Simulation summary

Q: What does DFT-PBEsol give for orthorhombic Ni5PdFeMn (Immm, no. 71) (ε_biax = -1.2% in the (010) plane)?
A: The lattice constant a is 4.997 Å, the lattice constant b is 5.106 Å, the lattice constant c is 7.014 Å, the density is 9.477 g/cm³, the mean distance to the nearest neighbour is 2.498 Å and the shortest distance from Ni to its first shell of neighbours is 2.498 Å.

Task: estimate the DFT (LDA) result for HgSnAsBi (R3m).
Answer: density of states within about 0.2 eV of the Fermi level 0.382 states/eV per atom and mean Fermi velocity 4.868 10⁵ m/s

Q: What does DFT-PBEsol give for monoclinic SnCr3O8 (C2/m, no. 12)?
A: The volume is 10 Å³ per atom.

Task: estimate the DFT-PBEsol result for tetragonal SnHfMg2O6 (I4/m, no. 87) (remark: doubtful).
Answer: hole mass (harmonic mean over directions) 1.415 m_e

Q: What does rVV10 give for rock-salt VC?
A: The elastic constant C44 is 182.0 GPa, the Poisson's ratio (Hill average) is 0.221, the longitudinal speed of sound in a polycrystal is 9.948 km/s, the transverse speed of sound in a polycrystal is 5.952 km/s and the elastic Debye temperature is 936.8 K.
When it is measured, the Poisson's ratio is 0.22 (cubic).

Q: What does DFT-HSE06 give for rhombohedral Ge7Si3 (R3m, no. 160) (+4.5% uniaxial deformation along [0001])?
A: The theoretical band gap is 0.6 eV.

Q: What does DFT-PBE give for MnVN2 (R-3m)?
A: The magnetic moment is 0.8 μB per atom.

Task: estimate the DFT-PBEsol result for monoclinic HfO2 (ε_biax = -0.5% in the (010) plane).
Answer: volume 11 Å³ per atom
As measured, unstrained HfO2 (P21/c) has a volume of 11.53 Å³/atom (diffraction).